First-principles data

Within WC, Al substituting for Fe (site 5 of 8) in Fe8CoNi in P3m1 (12.5% Al) (remark: doubtful) is found to have an electronic DOS in a window of about ±0.4 eV centered on the Fermi energy of 1.226 states/eV per atom, a spin polarisation near the Fermi level of -2.40 %, a total spin moment per cell of 2.957 μ_B and a highest spin moment of any atom of 1.406 μ_B.

TiVWMn(110) in F-43m (10.6 Å film) was studied in BLYP (remark: doubtful: it includes the strain energy of another functional's geometry), where its surface energy per unit area equals 1.9 J m⁻².

Within r2SCAN, the Sb_{Bi} defect in Cu4Sn3Bi in Pmm2 (1 in 4) is found to have a unit-cell parameter a of 4.191 angstrom, a cell parameter along the b axis of 5.047 angstrom, a cell length c of 7.266 angstrom, a ⟨dNN⟩ (dopant site, 6-fold coordination) of 2.690 angstrom and a relative change in volume per atom of -0.698 %.

Se substituting for W (5-fold site) in La2W2O9 in P-1 (1 in 4) was studied in LDA (remark: doubtful: it includes the strain energy of another functional's geometry), where its substitution energy E_sub equals 6.1 eV.

Si substituting for S in CuAu-ordered CuInS2 in P-4m2 (1 in 16) was studied in PBEsol, where its theoretical energy of the lowest unoccupied state relative to the highest occupied state equals 0.000 eV.

Within N12, the Vac_{Zn}⁰ defect in ordered Cd0.5Hg0.25Zn0.25S in P1 (32-atom cell, from the pure elements) (remark: doubtful: it includes the strain energy of another functional's geometry) is found to have an E_f of 4.1 eV.

The Se_{Pb}⁰ defect (next to 4 Se and 1 Te) in ordered PbCd3Se2.5Te1.5 in P1 (32-atom cell, from the pure elements) was studied in r2SCAN, where its E_f equals 1.6 eV.

Within r2SCAN+rVV10, the Pb_{Ag} defect (next to 5 Ag and 5 Sc) in Sc2AuAg3 in P4mm (1 in 12) is found to have a substitution energy E_sub of 0.2 eV.

The Vac_{Cu}⁰ defect (site 2 of 3) in ordered SrCu2Sn0.5Ge1.5 in P-4m2 (30-atom cell, from the pure elements) was studied in PET-OMat-S (machine-learned potential), where its E_f equals 0.9 eV.

A thin (100)-oriented layer of Na2Tl3Br5 (about 13 Å thick (on the ordered crystal's own axes), with Cs for the outermost Tl) was studied in LDA, where its theoretical Eg^dir equals 3.006 eV.

CsAlTe2 in I4/mcm was studied in LDA (remark: doubtful: it includes the strain energy of another functional's geometry), where its formation energy per atom equals -0.8 eV atom⁻¹.

The Vac_{O}⁰ defect in Ba5Bi3O in Fmmm (36-atom cell, from the pure elements) was studied in r2SCAN, where its E_f equals 5.0 eV.

Within HSE03, face-centered cubic iridium(311) (13.9 Å film) is found to have a theoretical band-gap energy of 0.0 eV. When bulk Ir (Fm-3m) is measured, the band gap is 0 eV (a metal, no gap).

Within r2SCAN, Sc4RhNi2 in R-3m is found to have a formation energy per atom of -0.6 eV atom⁻¹.

Within PBEsol, SrMoF6(001) in Fm-3m (13.0 Å film) is found to have an electronic DOS in a window of about ±0.2 eV centered on the Fermi energy of 0.790 states/eV per atom, a spin polarisation near the Fermi level of 100 % and a highest spin moment of any atom of 1.347 μ_B.

EuFe2P2(101) in I4/mmm (10.6 Å film) was studied in PBEsol, where its work function Φ equals 4.7 eV.

Within HSE06, ordered PbS0.2Se0.4Te0.4(010) in Immm (9.3 Å film) is found to have a theoretical band-gap energy of 1.0 eV.

LuVO3 perovskite(001) (7.7 Å film) was studied in rMS-RPBEl (remark: doubtful: it includes the strain energy of another functional's geometry), where its surface energy per unit area equals 1.4 J m⁻².

Within SevenNet-l3i5 (machine-learned potential), La2FeMoCu2Al10 in C2 is found to have a speed of sound (shear waves, polycrystal) of 2.260 km/s and a θD from elastic constants of 288.4 K.

Within rMS-RPBEl, a neutral Al vacancy (site 3 of 3) in Al5N4P in I-4m2 (50-atom cell, from the pure elements) (remark: doubtful: it includes the strain energy of another functional's geometry) is found to have an E_f of 5.5 eV.

Ba2Pt(11-20) in R-3m (13.5 Å film) was studied in r2SCAN+SOC, where its surface energy per unit area equals 0.5 J m⁻².

Sc2VAsO8 in I-4m2 was studied in r2SCAN, where its volume per atom equals 12 Å3/atom.

Within PBEsol, the (001) surface of VNiGe in P21/m (20.1 Å film) is found to have a theoretical band-gap energy of 0.0 eV.

Within MACE-MPA-0 (machine-learned potential), a neutral Zr-on-Hf antisite in HfZr2 in P6/mmm (36-atom cell, Zr-rich) is found to have an E_f of 0.1 eV.

Within r2SCAN+SOC, the Hf_{Sc}⁰ defect in CaScHf2N4 in Imma (32-atom cell, from the pure elements) (remark: doubtful: it includes the strain energy of another functional's geometry) is found to have an E_f of 0.7 eV.

Within HSE06, LaNiCu2(11-20) in R3m (4.1 Å film) (remark: doubtful: it includes the strain energy of another functional's geometry) is found to have a surface energy per unit area of 1.2 J m⁻².

Cd2HgS3(11-20) in P3m1 (6.2 Å film) was studied in PBEsol, where its surface energy per unit area equals 0.4 J m⁻².

Within HSE06, the (11-20) surface of Ge2STe in R3m (8.0 Å film) is found to have a theoretical band-gap energy of 1.2 eV.

FeTi2Si2(100) in P4/mbm (9.0 Å film) was studied in PBEsol, where its theoretical band-gap energy equals 0.0 eV.

Within r2SCAN, a neutral Fe vacancy (next to 8 Ni and 4 Pt) in Fe2CoPt2Ni3 in P4mm (32-atom cell, from the pure elements) is found to have an E_f of 2.0 eV.

Within r2SCAN, Y4N3(11-20) in R-3m (6.9 Å film) is found to have a work function Φ of 3.0 eV.

KTlI2 in R-3m was studied in HSE06, where its formation energy per atom equals -1.2 eV atom⁻¹.